Computed values

Calculations on Pd$_{3}$Te$_{2}$ (space group Cmcm) with r2SCAN meta-GGA yield a formation enthalpy of -0.34 eV per atom.

With r2SCAN meta-GGA, we obtain for Ca4LaO5 (space group I4/mmm) a density of 4.30 g/cm3, a cohesive energy of 5.77 eV per atom and an electronic DOS g(E$_{F}$) of 0.126 per eV per atom.

With r2SCAN meta-GGA, we obtain for CaNa$_{3}$O$_{5}$Ta (space group P-1) a magnetic moment per atom of 0.00 Bohr magnetons per atom.

Calculations on AlPtYb(101) (space group Pnma) with RPBE yield a DFT (RPBE) adsorption energy for H* of -0.31 eV.

With DFT (PBE), we obtain for GeTh(100) (space group Fm-3m) a surface energy σ of 0.87 J/m2.

With vdW-DF-cx, we obtain for zirconium triselenide (space group P2$_{1}$/m) a calculated E$_{gap}$ of 0.00 eV. As measured, it has a band gap of 1.1 eV (single crystal, 295 K, optical absorption).

With r2SCAN meta-GGA, we obtain for As$_{2}$O$_{13}$Pb$_{8}$ (space group C2/m) a formation enthalpy of -1.38 eV per atom.

Calculations on delafossite silver cobaltite(01-18) (space group R-3m) (ISPIN = 1) with r2SCAN+rVV10 yield a surface energy σ of 1.86 J/m2.

With r2SCAN meta-GGA, we obtain for the H$_{\mathrm{i}}$ defect in Al$_{4}$TbTh (space group P6/mmm) (remark: 4f moments left out) a binding energy of a single interstitial H atom of 0.28 eV, a lattice volume expansion due to a single hydrogen interstitial of -1.2 Å3 and a M$_{tot}$(host cell + one H atom) − M$_{tot}$(host cell) of 0.00 μ_B.

With r2SCAN meta-GGA, we obtain for Ge$_{2}$Lu(010) (space group Cmcm) a surface energy σ of 1.40 J/m2.

With RPBE, we obtain for the (110) surface of Nb5Sb4 (space group I4/m) a DFT (RPBE) adsorption energy for H* of 0.18 eV.

With r2SCAN+rVV10, we obtain for Cl$_{6}$MgSn(11-26) (space group R-3) a surface energy σ of 0.34 J/m2.